First-principles data

We ran PBE on S2 Sc1 Tl1 (P6₃/mmc, no. 194) ((101̄0) plane strained biaxially by +1.2%) and found that its lattice constant c is 15.19 Å, its density is 5.442 g/cm³, its mean distance to the nearest neighbour is 2.763 Å, its shortest distance from Tl to its first shell of neighbours is 3.229 Å, its longest distance from Tl to its first shell of neighbours is 3.244 Å and its strain normal to the (10-10) plane is -0.753 %. When unstrained S2 Sc1 Tl1 (P63/mmc) is measured, a = 3.761, c = 14.942 Å (powder). We ran PBEsol on O10 Ti5 V1 (Amm2, no. 38) ((001) plane strained biaxially by +3%) and found that its lattice constant a is 10.13 Å, its lattice constant b is 3.896 Å, its lattice constant c is 9.273 Å, its density is 4.087 g/cm³, its mean distance to the nearest neighbour is 1.939 Å and its shortest distance from V to its first shell of neighbours is 1.947 Å. When an atomically thin sheet of Bi1 Sb5 Se2 Te7 is calculated with HSE06, the theoretical smallest direct gap is 1.213 eV. We ran rSCAN on Be2 Ti1 (Fd3̄m, no. 227) (at p = 9 GPa) and found that its density of states within about 0.2 eV of the Fermi level is 0.324 states/eV per atom, its spin polarisation near the Fermi level is 40.32 % and its largest spin moment on one atom is 0.873 μB. We ran PBE on cubic Sr₂MgWO₆ and found that its volume is 13 Å³ per atom. We ran PBE on Zn4SSe2Te (P3m1) (+1.6% biaxial strain in the (0001) plane) and found that its hole mass (harmonic mean over directions) is 0.252 m_e. When corundum-type Ti₂O₃ (R3̄c, no. 167) (+1% [112̄0] uniaxial strain) is calculated with PBE (remark: doubtful), the density of states within about 0.2 eV of the Fermi level is 0.407 states/eV per atom. We ran PET-MAD-S 1.6 (machine-learned potential) on Ge3 Sr1 Ti1 Zn6 (P6̄, no. 174) and found that its shear modulus (Hill average) is 34.04 GPa, its Young's modulus (Hill average) is 89.20 GPa, its elastic constant C11 is 123.1 GPa, its elastic constant C12 is 65.82 GPa, its elastic constant C13 is 49.86 GPa and its elastic constant C33 is 128.7 GPa. When Ag1 As1 Ba1 (P6₃/mmc, no. 194) is calculated with PBEsol, the lattice constant a is 4.571 Å, the lattice constant c is 8.926 Å, the density is 6.582 g/cm³ and the mean distance to the nearest neighbour is 2.912 Å. In experiments on it, a = 4.607, c = 8.915 Å (powder XRD). We ran PBE on B-Ta₂O₅ and found that its theoretical smallest direct gap is 3.231 eV. In experiments on Ta2O5 (Amm2), the band gap is 4.0 eV (powder, diffuse reflectance). When ordered Ta₀.₂₅Nb₀.₇₅S₂ (P2/m, no. 10) is calculated with PBEsol, the density is 5.235 g/cm³, the mean distance to the nearest neighbour is 2.419 Å, the lattice constant a is 6.212 Å, the lattice constant b is 3.291 Å, the lattice constant c is 11.11 Å and the β of the conventional cell is 90.05 °. We ran PBE on ordered Ge₁.₅Si₁.₅N₄ (P6̄, no. 174) (at p = 5 GPa) and found that its change in volume is -2.376 %. We ran PET-OMat-S (machine-learned potential) on Ir1 Pt1 W2 (Pmm2, no. 25) and found that its bulk modulus is 297 GPa. We ran PBEsol on Ti2 Zr1 (P6/mmm, no. 191) ((0001) plane strained biaxially by +0.5%) and found that its lowest optical phonon at the zone centre (negative if imaginary) is 105.5 cm⁻¹. When Co1 Mn2 O3 (P3̄m1, no. 164) is calculated with SevenNet-0 (machine-learned potential), the elastic constant C44 is 40.10 GPa, the Poisson's ratio (Hill average) is 0.337, the longitudinal speed of sound in a polycrystal is 5.824 km/s, the transverse speed of sound in a polycrystal is 2.888 km/s and the elastic Debye temperature is 432.2 K. We ran PBEsol on an atomically thin sheet of Nb1 S1 Se1 and found that its mean distance to the nearest neighbour is 2.499 Å, its height between the outermost atoms is 3.221 Å, its lattice constant a is 3.360 Å and its mean distance from the Nb site to its 6 nearest neighbours is 2.523 Å. When B4 Co2 Mn1 Ni1 (Pm, no. 6) is calculated with LDA, the density of states within about 0.2 eV of the Fermi level is 0.506 states/eV per atom, the spin polarisation near the Fermi level is -3.42 % and the largest spin moment on one atom is 0.508 μB. When an atomically thin sheet of Mo1 Te2 is calculated with r2SCAN+rVV10, the mean in-plane Young's modulus of the sheet is 84.89 N/m. When Br1 Si2 Y3 (P3̄m1, no. 164) is calculated with PET-OMAD-S (machine-learned potential), the lowest optical phonon at the zone centre (negative if imaginary) is 85.50 cm⁻¹. When ordered W₀.₅Mo₀.₅Te₂ (P6̄m2, no. 187) is calculated with r2SCAN+rVV10 (remark: doubtful), the hole mass (harmonic mean over directions) is 0.532 m_e. We ran PBE on ordered CoGa₀.₅Al₀.₅ (P4/mmm, no. 123) ((110) plane strained biaxially by +2%) and found that its strain normal to the (110) plane is -1.372 %. When Au1 Li2 Sn1 (F4̄3m, no. 216) (constrained to the Li₂AuGe lattice) is calculated with PBE, the density of states within about 0.2 eV of the Fermi level is 0.220 states/eV per atom and the mean Fermi velocity is 11.46 10⁵ m/s. We ran r2SCAN+D3(BJ) on B7 Ga1 N8 (Imm2, no. 44) and found that its hole mass (harmonic mean over directions) is 0.785 m_e. We ran r2SCAN on Ba2 O6 Sn1 Ti1 (P4/mmm, no. 123) (+4.5% [110] uniaxial strain, lateral dimensions fixed) and found that its mean distance to the nearest neighbour is 2.201 Å, its shortest distance from Ti to its first shell of neighbours is 1.954 Å and its longest distance from Ti to its first shell of neighbours is 2.083 Å.